Calculated properties

r2SCAN meta-GGA run on PtPd2Zn6 (C2/m), (001) plane strained biaxially by -1.5% finished: longest distance from Pd to its first shell of neighbours = 2.845 Å, strain normal to the (001) plane = 2.453 %
r2SCAN meta-GGA run on Ta3Cr5 (Cmmm), +3% axial strain in the [010] direction finished: calculated band gap = 0.00 eV
rVV10 run on C2H7N3Se2 (P-1) finished: shear modulus (Hill average) = 10.36 GPa, Young's modulus (Hill average) = 26.79 GPa, Poisson's ratio (Hill average) = 0.292
LMBJ run on MgZn2Te3 (Imm2) finished: calculated band gap = 2.73 eV
r2SCAN meta-GGA run on Co5Ni3 (Cmmm) finished: net magnetic moment = 1.39 μB/atom
r2SCAN meta-GGA run on antiperovskite Sr3SnO (Pm-3m), +4.5% shear deformation between [110] and [001] finished: energy relative to the unstrained cell = 7.279 meV/atom, shear stress = 1.888 GPa
r2SCAN meta-GGA run on La3YLu2O9 (P3m1) (remark: doubtful) finished: hole mass (harmonic mean over directions) = 3.885 m_e
DFT (PBEsol) run on B19 TiAu (Pmma) finished: volume = 16.2 Å³/atom; vs lab value: TiAu (Pm-3m): volume = 17.23 Å³/atom (diffraction)
DFT (PBEsol) run on Mo4IrCoSi2 (P-4m2) finished: lowest optical phonon at the zone centre (negative if imaginary) = 58.97 cm⁻¹
r2SCAN meta-GGA run on Co6TiSi4 (P-6m2), at 4 GPa finished: density of states within about 0.4 eV of the Fermi level = 0.670 states/eV per atom
DFT (PBEsol) run on CaGaF5 (C2/m) (remark: doubtful: it relaxed to a cell whose proportions differ from the given one's by over 8%) finished: mean electron effective mass = 0.58 m_e
PET-OMat-S (machine-learned potential) run on Hf6CoS2 (P-62m) finished: volume = 17.8 Å³/atom